First-principles data

orthorhombic ordered Sn$_{0.5}$Si$_{0.5}$Ge$_2$Pb (No. 38), (010)-plane biaxial strain: +1.5% by SevenNet-l3i5 (machine-learned potential) => volume 29.4 Å³/atom
In4AlP3Sb2 (Cm) by PET-OMat-S+D3(BJ) (machine-learned potential) => bulk modulus B 55 GPa
CaH$_4$CdO$_4$, isolated sheet by HSE03 => conduction band minimum below the vacuum level 1.52 eV
LaY5O9 (Cm) by PET-OMAD-S (machine-learned potential) => volume 14.0 Å³/atom
hexagonal ordered Hf$_{0.5}$Ti$_{0.5}$B$_2$ (No. 191), uniaxial strain ε = +1.2% along [0001] by DFT (PBEsol) => volume 9.1 Å³/atom
monoclinic ordered Ga$_{0.5}$Al$_{0.5}$Sb (No. 8), +2.25% [100]/[010] shear strain by r2SCAN meta-GGA => DOS near E$_F$ (about ±0.2 eV) 0.364 states/eV per atom, average Fermi velocity 9.692 10⁵ m/s, energy difference ΔE with respect to the unstrained lattice 2.070 meV/atom, tangential stress 1.208 GPa
orthorhombic TiVSi$_4$ (No. 22) by SCAN => calculated band-gap energy 0.00 eV
gamma-TeO$_2$, (100)-plane biaxial strain: +2% by SevenNet-l3i5 (machine-learned potential) => energy difference ΔE with respect to the unstrained lattice 1.822 meV/atom, ⟨σ$_∥$⟩ (tension positive) 0.806 GPa
Fe5Pd4Pt (P4/mmm) by PET-OMat-S (machine-learned potential) => softest optical mode frequency at q = 0 (negative if unstable) 48.33 cm⁻¹
Bi2RuFeO6 (R3) by SevenNet-0 (machine-learned potential) => volume 13.2 Å³/atom
1:2 ordered perovskite Ba$_3$CaTa$_2$O$_9$ by DFT-LDA => hole effective mass (harmonic mean over directions) 1.323 m_0
LiLa4CuO8 (Cmmm), +2.4% uniaxial strain along [100] by DFT-LDA => energy difference ΔE with respect to the unstrained lattice 3.755 meV/atom, uniaxial tensile stress (negative in compression) 4.138 GPa
cubic ordered InP$_{0.25}$As$_{0.75}$ (No. 215) by DFT (PBEsol) => volume 27.5 Å³/atom
tetragonal ordered Cd$_{0.8}$Mg$_{0.2}$S$_{0.6}$Te$_{0.4}$ (No. 107) by MACE-MPA-0 (machine-learned potential) => enthalpy of formation -0.54 eV/atom
tetragonal ordered HgS$_{0.4}$Se$_{0.4}$Te$_{0.2}$ (No. 119) by Stillinger-Weber (force field) => softest optical mode frequency at q = 0 (negative if unstable) 35.28 cm⁻¹
orthorhombic Nb$_2$O$_5$ (No. 25), (001)-plane biaxial strain: +1.5% by DFT (PBE) => volume 12.9 Å³/atom [measured: unstrained Nb2O5 (C2/c): volume = 11.91 Å³/atom (diffraction)]